DFT-LDA gives Fe3PtNi3 (R3m) (+2.4% biaxial strain in the (0001) plane) a net magnetic moment μ of 1.49 Bohr magnetons per atom.
DFT (PBEsol) predicts that Fe2In2CSe (P4mm, #99) (+0.8% biaxial strain in the (001) plane) has an a-axis lattice constant of 3.599 Å, a length of lattice vector c of 8.075 Å, a ρ_calc of 6.862 g/cm^3, an average nearest-neighbor distance of 2.333 Å, a shortest In–neighbor distance in the first coordination shell of 2.809 Å and a d_max from In to its first coordination shell of 3.700 Å.
rev-vdW-DF2 gives tin magnesium sulfide (SnMgS2) (P-6m2, #187) a formation energy per atom of -0.81 eV per atom.
RPBE predicts that BaRh2B2 (I4/mmm) (remark: doubtful: it includes the strain energy of another functional's geometry) has a formation energy per atom of -0.51 eV per atom.
DFT (PBEsol) gives barium manganese antimonide (BaMnSb2) (I-4m2, #119) (at 8 GPa) a volume of 25.1 Å³ per atom. Experiment gives BaMnSb2 (I4/mmm) at ambient pressure a volume of 31.22 Å³/atom (diffraction).
DFT (PBEsol) gives NaYPd10 intermetallic (P6/mmm, #191) a density of states within about 0.4 eV of the Fermi energy of 0.823 states/eV per atom.
DFT (PBE) gives Sm2Co5Ga2 intermetallic (R-3m, #166) (remark: 4f levels left out) a calculated k-mesh bandgap (can be wider than the actual bandgap, values under 0.1 eV given as 0) of 0.00 eV.
PBE+D3(BJ) gives MoVS4 (P-6m2) (+1% biaxial strain in the (0001) plane) a density of states within about 0.2 eV of the Fermi energy of 0.302 states/eV per atom, a degree of spin polarisation around EF of -44.55 %, a maximum site-projected spin moment of 0.730 μB, a strain energy of 2.495 meV per atom and a mean in-plane normal stress in the tension-positive convention of 2.491 GPa.
CHGNet 0.3.0 (machine-learned potential) predicts that ordered W0.5Mo0.5 (Cmmm, #65) has a volume of 16.1 Å³ per atom.
r2SCAN+rVV10 predicts that PbCdTe2 (Cm) has a ρ_calc of 6.963 g/cm^3, an average nearest-neighbor distance of 2.874 Å, an a-axis lattice constant of 12.99 Å, a cell parameter along the b axis of 4.492 Å, a length of lattice vector c of 4.697 Å and a ∠(a, c) of the conventional cell of 90.47 deg.
DFT (PBE) gives platinum palladium fluoride (PtPdF8) (C2, #5) (-1% uniaxial strain along [100]) a d_max from Pt to its first coordination shell of 2.041 Å and an average lateral strain of 0.399 %.
rev-vdW-DF2 gives B3N2Sb (P31m) a ρ_calc of 3.660 g/cm^3, an average nearest-neighbor distance of 1.602 Å, an a-axis lattice constant of 4.621 Å, a length of lattice vector c of 4.470 Å and an average distance from the Sb site to its 4 nearest neighbors of 2.469 Å.
DFT (PBEsol) predicts that vanadium platinum telluride (VPtTe4) (P2/m, #10) (at 8 GPa) has a volume of 22.2 Å³ per atom.
DFT-LDA predicts that In2Ge4O11 (P-1) has a calculated min. direct gap of 0.963 eV.
PBE+D3 gives magnesium germanide (Fm-3m, #225) (on the lattice of Mg2Sn) a polycrystalline Poisson's ratio ν (Hill average) of 0.050, a polycrystalline longitudinal elastic wave velocity vl of 4.683 km/s, a speed of sound (shear waves, polycrystal) of 3.224 km/s and a θD^el of 355.4 K. As measured, unstrained Mg2Ge (Fm-3m) has a Debye temperature of 492 K (from elastic constants measured by sound velocities at 80-300 K).
MACE-MPA-0 (machine-learned potential) gives bismuth arsenide (Bi4As) (I4/mmm, #139) (remark: doubtful: it relaxed to a cell whose proportions differ from the given one's by over 8%) a formation energy per atom of 0.15 eV per atom.
hybrid DFT (HSE06) predicts that ordered Al0.75In0.25P (P-43m, #215) has a calculated min. direct gap of 2.446 eV.
MACE-MPA-0 (machine-learned potential) gives TiNbNO3 (P21) a Voigt–Reuss–Hill shear modulus of 72.74 GPa, a modulus of elasticity (Hill average) of 190.5 GPa, a polycrystalline Poisson's ratio ν (Hill average) of 0.309, a polycrystalline longitudinal elastic wave velocity vl of 7.075 km/s, a speed of sound (shear waves, polycrystal) of 3.718 km/s and a θD^el of 562.4 K.
PET-OMAD-S (machine-learned potential) predicts that AlMo3C2 MAX phase (+2.4% biaxial strain in the (0001) plane) has a volume of 12.4 Å³ per atom.
SevenNet-0+D3(BJ) (machine-learned potential) gives LaBa2NbO6 (Amm2) a formation energy per atom of -2.99 eV per atom.
r2SCAN+rVV10 gives hafnium niobium carbide (HfNb4C5) (R-3m, #166) (+1.2% biaxial strain in the (0001) plane) a strain energy of 5.962 meV per atom and a mean in-plane normal stress in the tension-positive convention of 7.162 GPa.
DFT (PBEsol) gives Mg4TeSeS2 (Cm) a calculated min. direct gap of 1.909 eV.
GFN1-xTB (tight binding) gives tantalum tungsten molybdenum sulfide (TaWMo2S8) (P3m1, #156) (remark: doubtful: it relaxed to a cell whose proportions differ from the given one's by over 8%) a C33 of 88.47 GPa, a C44 of 7.11 GPa and a polycrystalline Poisson's ratio ν (Hill average) of 0.303.
DFT (PBEsol) predicts that Al2InN2As (P3m1, #156) has a volume of 15.8 Å³ per atom.